First-principles data

With DFT-PBEsol, we obtain for tetragonal Cs₂TeCl₄Br₂ (space group I4/mmm) a theoretical E_g (direct) of 2.523 eV.
Calculations on the (100) facet of tetragonal Al₄PAs₂Sb (space group I4̄2m) (11.5 Å film) with hybrid DFT (HSE06) yield a theoretical E_g (direct) of 1.054 eV.
With HSEsol, we obtain for a film, in (101̄0) orientation, of YLi₃As₂ (about 11 Å thick (on the ordered crystal's own axes), with Na for the outermost Li) a theoretical E_g (direct) of 0.593 eV.
Calculations on the (010) surface of MgTe (space group Pmmn) (7.0 Å film) with hybrid DFT (HSE06) yield a theoretical E_g (direct) of 3.012 eV. Experiment gives bulk MgTe (F-43m) a band gap of 3.5 eV (quoted in the Experimental column of Table 1).
Calculations on the (100) facet of monoclinic HgBa₂PSb (space group P2₁/m) (7.6 Å film) with HISS+SOC yield a theoretical E_g (direct) of 1.266 eV.
Calculations on an ultrathin sheet of monoclinic ordered WS₁.₅Se₀.₅ (space group P2₁/m) (2 layers) with DFT (LDA) yield a theoretical E_g (direct) of 1.625 eV.
With DFT (LDA), we obtain for SrGeOSe2 (space group P212121) a theoretical E_g (direct) of 2.246 eV. Experimentally, it has a band gap of 3.16 eV (UV-vis diffuse reflectance).
Calculations on trigonal Pb₃Se₂Te (space group P3̄m1) with hybrid DFT (HSE06) yield a theoretical E_g (direct) of 0.923 eV.
Calculations on the (010) facet of orthorhombic Pb₄CaS₅ (space group Immm) (8.8 Å film) with DFT (r2SCAN) yield a theoretical E_g (direct) of 1.527 eV.
With DFT (LDA), we obtain for orthorhombic ordered MgS₀.₅Se₀.₅ (space group Pmmn) a theoretical E_g (direct) of 1.841 eV.
With HISS+SOC, we obtain for the (010) facet of monoclinic HgBa₂O₂Br₂ (space group C2/m) (8.5 Å film) a theoretical E_g (direct) of 5.063 eV.
Calculations on the (110) facet of cubic IrKCs₂F₆ (space group Fm3̄m) (12.8 Å film) with hybrid DFT (HSE06) yield a theoretical E_g (direct) of 3.560 eV.
With hybrid DFT (HSE06), we obtain for a film, in (100) orientation, of VNa₂KO₄ (about 14 Å thick (on the ordered crystal's own axes), with S for the outermost O) a theoretical E_g (direct) of 3.190 eV.
Calculations on an ultrathin sheet of orthorhombic InSbTe₃ (space group Pnma) (1 layer) with HISS yield a theoretical E_g (direct) of 1.651 eV and a reciprocal of the direction-averaged inverse hole effective mass of 0.339 mₑ.
With hybrid DFT (HSE06), we obtain for the (110) facet of orthorhombic ordered Ga₀.₅Al₀.₅Sb (space group Pca2₁) (10.6 Å film) a theoretical E_g (direct) of 0.699 eV.
With DFT (r2SCAN), we obtain for the (112̄0) facet of rhombohedral ZnMgSSe (space group R3m) (6.0 Å film) a theoretical E_g (direct) of 3.068 eV.
With hybrid DFT (HSE06), we obtain for the (100) facet of orthorhombic Na₂KP (space group Pmmn) (9.8 Å film) a theoretical E_g (direct) of 0.888 eV.
Calculations on the (010) facet of monoclinic LaK₃F₆ (space group C2/m) (6.7 Å film) with HISS+SOC yield a theoretical E_g (direct) of 8.082 eV.
With hybrid DFT (HSE06), we obtain for the (010) facet of monoclinic SnIn₂Br₂I₂ (space group C2/m) (10.8 Å film) a theoretical E_g (direct) of 1.584 eV.
Calculations on In2Al2BAs5 (space group R3m) with HISS yield a theoretical E_g (direct) of 0.235 eV.
With vdW-DF2, we obtain for monoclinic ordered AgTe₀.₅S₁.₅ (space group Cc) a theoretical E_g (direct) of 1.452 eV.
Calculations on the (010) surface of Cd2Hg3S3Se2 (space group Imm2) (4.2 Å film) with DFT-PBEsol yield a theoretical E_g (direct) of 1.351 eV.
Calculations on a (100) film of KNa2VSe4 (about 11 Å thick (on the ordered crystal's own axes)) with MS1 yield a theoretical E_g (direct) of 1.337 eV.
Calculations on the (110) facet of tetragonal NbRhO₄ (space group I4₁md) (11.9 Å film) with DFT-PBEsol yield a theoretical E_g (direct) of 0.498 eV.
Calculations on the (111) facet of cubic RuMg₂H₆ (space group Fm3̄m) (7.6 Å film) with DFT-PBEsol yield a theoretical E_g (direct) of 2.973 eV.
Calculations on the (110) facet of tetragonal CdF₂ (space group P4₂/mnm) (14.5 Å film) with hybrid DFT (HSE06) yield a theoretical E_g (direct) of 4.474 eV. Experiment gives bulk CdF2 (Fm-3m) a smallest direct gap of 8.7 eV.
With BEEF-vdW, we obtain for monoclinic AuLaO₃ (space group P2₁/m) a theoretical E_g (direct) of 1.936 eV.
With HLE17, we obtain for the (110) facet of tetragonal CuNaC₂ (space group P4/mmm) (15.8 Å film) a theoretical E_g (direct) of 2.413 eV.
With DFT (r2SCAN), we obtain for the (112̄0) facet of trigonal PdCs₂TeO₆ (space group P3̄m1) (9.6 Å film) a theoretical E_g (direct) of 1.895 eV.
Calculations on SnBr2 (space group P63/m) with DFT (r2SCAN) yield a theoretical E_g (direct) of 2.850 eV. Experiment gives SnBr2 (Pnma) a band gap of 3.4 eV.
With HSE06+D3(BJ), we obtain for the (010) surface of LaCO (space group C2/m) (7.9 Å film) a theoretical E_g (direct) of 4.392 eV.
With N12-SX, we obtain for the (100) facet of tetragonal MgCs₂Cl₄ (space group I4/mmm) (10.1 Å film) a theoretical E_g (direct) of 5.634 eV.